{"formula": "Ba3La", "sg": "Fm-3m", "xc": "HSE", "c44 [GPa]": 13.11, "ν_H": 0.191, "longitudinal wave speed c_L in a polycrystal [km/s]": 2.433, "transverse acoustic velocity v_T in polycrystalline form [km/s]": 1.503, "Debye temperature from elastic wave velocities [K]": 128.5}
{"formula": "Al2As2InP", "sg": "I-4m2", "xc": "LDA", "lowest Γ-point phonon frequency excluding acoustic modes (imaginary reported as negative) [cm^-1]": 64.20}
{"formula": "NbOsBi", "sg": "F-43m", "xc": "LDA", "calculated band gap [eV]": 0.24}
{"formula": "ordered YSn0.5Ge0.5", "sg": "Pm", "xc": "GGA-PBEsol", "mean atomic volume [Å³/atom]": 24.3}
{"formula": "F6FeLi", "sg": "R-3", "case": "sheared by +5.4% between the [0001] and [11-20] axes", "xc": "LDA+U", "remark": "doubtful: it relaxed to a cell whose proportions differ from the given one's by over 8%", "net spin moment [μ_B/atom]": 0.38}
{"formula": "AgTiZr", "sg": "I4mm", "case": "-2% axial strain in the [100] direction", "xc": "r²SCAN", "mean atomic volume [Å³/atom]": 19.0}
{"formula": "CF5NS2", "sg": "P-1", "case": "at 3 gigapascals", "xc": "rVV10", "mean atomic volume [Å³/atom]": 12.7, "measured": "CF5NS2 (P-1) at ambient pressure: volume = 15.72 Å³/atom (diffraction)"}
{"formula": "cristobalite-type aluminum phosphate", "sg": "I-4", "case": "+1.5% axial strain in the [100] direction", "xc": "GGA-PBEsol", "mean atomic volume [Å³/atom]": 16.1, "measured": "unstrained AlPO4 (P3221): volume = 12.88 Å³/atom (298 K, diffraction)"}
{"formula": "B2FeInO6", "sg": "R-3", "xc": "r²SCAN", "remark": "not the ground state", "formation energy from the elements [eV per atom]": -2.19}
{"formula": "Ti4NiAg", "sg": "Cmmm", "xc": "WC", "N(E) within ~0.2 eV of E_F [states/eV per atom]": 0.709}
{"formula": "GaAl2PAs2", "sg": "I-4m2", "xc": "SCAN", "directional harmonic mean hole mass ⟨1/m_h*⟩⁻¹ [m_e]": 0.254}
{"formula": "SrLa2Hg3", "sg": "P4/mmm", "xc": "r²SCAN", "lattice parameter a [angstrom]": 3.924, "c [angstrom]": 11.80, "mass density [g/cm^3]": 8.843, "nearest-neighbor distance averaged over all atoms [angstrom]": 3.373, "shortest La nearest-neighbour distance [angstrom]": 3.345, "maximum first-shell bond length around lanthanum [angstrom]": 3.374}